We ran GGA-PBEsol on CaPd$_{2}$GeSi in P4/nmm, no. 129 and found that its DOS within ~0.2 eV of E$_{F}$ is 0.473 states/eV per atom.
When Hf4ZrN4 in I4/m (-1.5% biaxial strain in the (001) plane) is calculated with r²SCAN-L (remark: doubtful: the average over energy may be far from the value at the Fermi level itself, and can even change the other way), the DOS within ~0.2 eV of E$_{F}$ is 0.440 states/eV per atom.
Experimentally, C5H5BrClN (Pca21) has a = 14.274, b = 4.44, c = 10.581 Å (297 K, X-ray diffraction, on the paper's own axes). When C5H5BrClN in Pca21 (at 0.5 GPa) is calculated with r²SCAN+D3(BJ), the unit-cell edge length a is 14.17 Å, the cell length b is 4.220 Å, the unit-cell parameter c is 10.38 Å, the mass density is 2.081 g/cm³, the mean nearest-neighbor separation is 1.223 Å and the minimum first-shell distance around H is 1.069 Å.
We ran r²SCAN on BaCO$_{3}$ in R32, no. 155 and found that its calculated bandgap energy is 4.80 eV.
When CdTiO3 (R-3) is measured, the band gap is 4.0 eV (film, 151.04 nm, UV-Vis transmission). We ran GGA-PBEsol on ilmenite CdTiO3 in R-3 (at 6 GPa) and found that its calculated minimum direct energy gap is 3.253 eV.
We ran GGA-PBEsol on In$_{5}$P$_{4}$Sb in R3m, no. 160 and found that its volume per atom is 27.1 A^3/atom.
When ZrNi$_{2}$Sb$_{2}$ in I4/mmm, no. 139 is calculated with WC, the volume per atom is 18.1 A^3/atom.
We ran GGA-PBEsol on FeCo$_{2}$Ni in P4/mmm, no. 123 and found that its unit-cell edge length a is 3.476 Å, its unit-cell parameter c is 3.501 Å, its mass density is 9.123 g/cm³ and its mean nearest-neighbor separation is 2.458 Å.
We ran GLLB-SC on C$_{14}$H$_{14}$N$_{4}$O$_{4}$ in P$\bar{1}$, no. 2 (remark: doubtful) and found that its CBM effective mass is 3.97 m₀.
When Ni$_{5}$Cu$_{2}$Au$_{2}$ in Immm, no. 71 (+1% (001) biaxial strain) is calculated with GGA-PBEsol, the unit-cell edge length a is 3.638 Å, the cell length b is 7.806 Å, the unit-cell parameter c is 7.750 Å, the mass density is 12.29 g/cm³, the mean nearest-neighbor separation is 2.481 Å and the minimum first-shell distance around Ni is 2.450 Å.
When Hg2Zn5Te7 in I-4m2 is calculated with vdW-DF-cx, the volume per atom is 30.9 A^3/atom.
We ran vdW-DF3-opt1 on Ta2Si in I4/mcm and found that its volume per atom is 16.0 A^3/atom.
As measured, unstrained Cr2B (Fddd) has a band gap of 0 eV (a metal, no gap). When orthorhombic Cr$_{2}$B (+3.6% equibiaxial strain in (001), other strain components zero) is calculated with HSEsol, the calculated bandgap energy is 0.00 eV.
Experimentally, unstrained V3B2 (P4/mbm) has a volume of 10.02 Å³/atom (diffraction). We ran GGA-PBEsol on V$_{3}$B$_{2}$ in P4/mbm, no. 127 (-0.8% (001) biaxial strain) and found that its volume per atom is 9.6 A^3/atom.
We ran HSE on MgCuAgI$_{4}$ in C2, no. 5 and found that its volume per atom is 36.5 A^3/atom.
We ran HISS on GeC in P3m1 (at 6 GPa) and found that its calculated minimum direct energy gap is 4.975 eV.